Calculated properties

AlGa₂N₃ (P3m1, trigonal), (0001) biaxial strain, ε∥ = +2%, ε⊥ = 0 / hybrid DFT (HSE06) / computed band gap 3.56 eV; vs measured: AlGa2N3 (alloy, P63mc): band gap 4.09 eV (film, photoluminescence peak)
ordered Si₀.₂Ge₀.₈ (R-3m, rhombohedral), (11-20) plane strained biaxially by +2% / vdW-DF-C09 / computed band gap 0.00 eV; vs measured: unstrained Si0.2Ge0.8 (alloy, Fd-3m): band gap 0.86 eV (single crystal)
TiIrSi (Pnma) / DFT (PBEsol) / computed band gap 0.00 eV
B2 LuZn (Pm-3m), -2.4% biaxial strain in the (001) plane / rev-vdW-DF2 / density of states within about 0.2 eV of the Fermi level 0.888 states/eV per atom / mean Fermi velocity 3.706 10⁵ m/s / energy relative to the unstrained cell 6.266 meV/atom / mean in-plane stress, positive in tension -2.234 GPa
Al3AuO6 (P-1), at 2 GPa / DFT (r2SCAN) / computed band gap 2.01 eV
La₃O (P6₃22, hexagonal) / DFT (r2SCAN) / density of states within about 0.2 eV of the Fermi level 1.141 states/eV per atom / shear modulus (Hill average) 17.30 GPa / Young's modulus (Hill average) 46.28 GPa / elastic constant C11 71.04 GPa / elastic constant C12 35.39 GPa / elastic constant C13 35.37 GPa
CuAu-type PtNi, applied [001]–[100] shear of +1.5% / hybrid DFT (HSE06) (remark: doubtful: the cells may be in different spin or electronic states, so their differences needn't come from the stated change) / density of states within about 0.2 eV of the Fermi level 0.379 states/eV per atom / spin polarisation near the Fermi level -42.02 % / largest spin moment on one atom 1.378 μB / energy relative to the unstrained cell -13.92 meV/atom / shear stress 2.319 GPa; vs measured: unstrained Ni0.5Pt0.5 (alloy, Fm-3m): ordered moment 0.28 μB (for Ni, magnetic diffuse neutron scattering)
C20H14N2O8 (P-1), at 4 GPa / r2SCAN+D3(BJ) (remark: doubtful: two programs disagree under rVV10) / shortest distance from O to its first shell of neighbours 1.039 Å
SnSb (R3m, rhombohedral) / rVV10 / density of states within about 0.2 eV of the Fermi level 0.144 states/eV per atom / shear modulus (Hill average) 13.59 GPa / Young's modulus (Hill average) 35.42 GPa / elastic constant C11 60.12 GPa / elastic constant C12 22.32 GPa / elastic constant C13 17.05 GPa
Al₆PtCo₃Ru₂ (P4/mmm, tetragonal) / DFT (PBEsol) / density of states within about 0.4 eV of the Fermi level 0.539 states/eV per atom / spin polarisation near the Fermi level 2.59 % / shear modulus (Hill average) 101.5 GPa / Young's modulus (Hill average) 260.4 GPa / elastic constant C11 280.2 GPa / elastic constant C12 169.0 GPa
Fe5Al3 (Cmmm) / DFT (LDA) / bulk modulus 227 GPa
V2PdSi2 (P4/mbm) / DFT (r2SCAN) / formation energy -0.46 eV per atom
NbGaBa₂O₆ (Fm-3m, cubic) / HSE06+BSE / binding energy of the lowest direct exciton 0.833 eV / refractive index at 589 nm with excitons 2.263
Ga₄Ba₃Si₂ (C2/m, monoclinic) / DFT (r2SCAN) / volume 27.4 Å³ per atom
C₆H₆N₂O₅ (P2₁/c, monoclinic), pressurized to 4 GPa / rVV10 / computed smallest direct gap 2.443 eV
β-MnB, under uniaxial strain of +1.5% in the [010] direction, other dimensions fixed / optPBE-vdW / magnetic moment 0.88 μB per atom; vs measured: unstrained MnB (Pnma): saturation moment per atom 0.96 μB (0 K)
Cu₄Se₃ (I4₁/amd, tetragonal) / LAK (remark: doubtful: it includes the strain energy of another functional's geometry) / formation energy -0.11 eV per atom
CoIr₂Zr₄ (R-3m, rhombohedral) / PET-OMat-S (machine-learned potential) (remark: without LO-TO splitting) / highest zone-center phonon 207 cm⁻¹
Zn₆Ni₅Mn (Immm, orthorhombic) / SevenNet-0 (machine-learned potential) / formation energy -0.19 eV per atom
CsRb3Gd4S8 (R-3m) / DFT (PBEsol) (remark: without LO-TO splitting) / highest zone-center phonon 270 cm⁻¹
GaAl₃Hg₄Co₄Rh₄ (P-43m, cubic) / DFT (PBEsol) (remark: doubtful: the average over energy may be far from the value at the Fermi level itself, and can even change the other way) / density of states within about 0.4 eV of the Fermi level 0.879 states/eV per atom
PtFe₃ (P2/m, monoclinic), same cell size and shape as Fe₃Ni / PBEsol+DMFT / largest lasting moment of a d shell in the paramagnet 1.883 μB / largest instantaneous moment of a d shell 2.371 μB
2H delafossite GaCuO₂, +2% uniaxial strain parallel to [0001] / mBJ (remark: doubtful) / hole mass (harmonic mean over directions) 6.438 m_e
Hf2Pt2S3Se5 (P3m1) / PET-MAD-S 1.6+D3(BJ) (machine-learned potential) (remark: without LO-TO splitting) / highest zone-center phonon 320 cm⁻¹
AgHF2 (P63/mmc), +2.4% biaxial strain in the (0001) plane / WC / electron effective mass 0.59 electron masses
Mn₆B₂Si (Immm, orthorhombic), (100) plane strained biaxially by -2.4% / MACE-MPA-0 (machine-learned potential) / energy relative to the unstrained cell 13.08 meV/atom / mean in-plane stress, positive in tension -9.383 GPa
Al₄NP₂Sb (Pmm2, orthorhombic) / DFT (r2SCAN) / density 3.325 g/cm³ / mean distance to the nearest neighbour 2.264 Å / lattice constant a 3.793 Å / lattice constant b 3.822 Å / lattice constant c 10.53 Å / mean distance from the Al site to its first shell of neighbours 2.297 Å
AlCu₂Sc₂ (Immm, orthorhombic) / DFT (PBEsol) / elastic Debye temperature 335.6 K
CoLaGe₆ (P4/mmm, tetragonal) / PET-OMat-S (machine-learned potential) / formation energy -0.20 eV per atom
Ag₂Pd₃ (P4/mmm, tetragonal), (001) biaxial strain, ε∥ = +2%, ε⊥ = 0 / hybrid DFT (HSE06) / density of states within about 0.2 eV of the Fermi level 0.473 states/eV per atom / energy relative to the unstrained cell 10.25 meV/atom / mean in-plane stress, positive in tension 4.900 GPa
SeO₃ (R-3c, rhombohedral) / DFT (r2SCAN) / bulk modulus 144 GPa
CuAgPtCo (Pmm2, orthorhombic) / DFT (r2SCAN) / volume 14.1 Å³ per atom